Computed values

With EV93, we obtain for Ir2Co5 in R-3m (+2.25% biaxial strain in the (0001) plane, other dimensions held) a net moment of 1.4 μB per atom.
With rev-vdW-DF2, we obtain for orthorhombic ordered GeS₀.₅Se₀.₅ in Pmn2₁, no. 31 a mean electron mass of 0.27 electron masses.
With DFT-PBEsol, we obtain for cubic CaIn₅O₈ (calcium indium oxide) in F4̄3m, no. 216 a calculated band gap of 0.0 eV.
Calculations on orthorhombic barium magnesium fluoride in Cmcm, no. 63 (+3% axial strain along [010] at fixed cross-section) with DFT-PBEsol yield an energy relative to the unstrained cell of 1.923 meV/atom and a uniaxial stress, positive in tension of 1.836 GPa.
With DFT-HSE06, we obtain for orthorhombic Ti₂MoGe₆ (titanium molybdenum germanide) in C222, no. 21 a density of states within about 0.2 eV of the Fermi level of 0.242 states/eV per atom.
Calculations on CoIn2TiO6 in R3 (+1.5% biaxial strain in the (0001) plane) with DFT-PBEsol yield a net moment of 0.3 μB per atom.
Calculations on monoclinic Be₂Sn₂P₃Bi in C2, no. 5 with DFT-HSE06 yield a volume of 22 Å³ per atom.
Calculations on B2 LaMg with DFT-r2SCAN yield a lattice constant a of 3.979 Å, a density of 4.301 g/cm³ and a mean distance to the nearest neighbour of 3.446 Å. Experimentally, it has a = 3.965 Å (diffraction).
Calculations on SrCaSe4 in P4/nbm with DFT-HSE06 yield a volume of 26 Å³ per atom.
With HISS, we obtain for tetragonal ordered AgPdSb₀.₅As₀.₅ in P4mm, no. 99 (lattice parameters set to Rh₂Pd₂SbAs values) a calculated band gap of 0.0 eV.
Calculations on tetragonal ordered Ta₀.₅Nb₀.₅MnNi₂ in P4/mmm, no. 123 with DFT-PBEsol yield a net moment of 0.6 μB per atom.
Calculations on NbMoCo8Al2 in P3m1 with DFT-r2SCAN (remark: doubtful) yield a lowest optical phonon at the zone centre (negative if imaginary) of 50.81 cm⁻¹.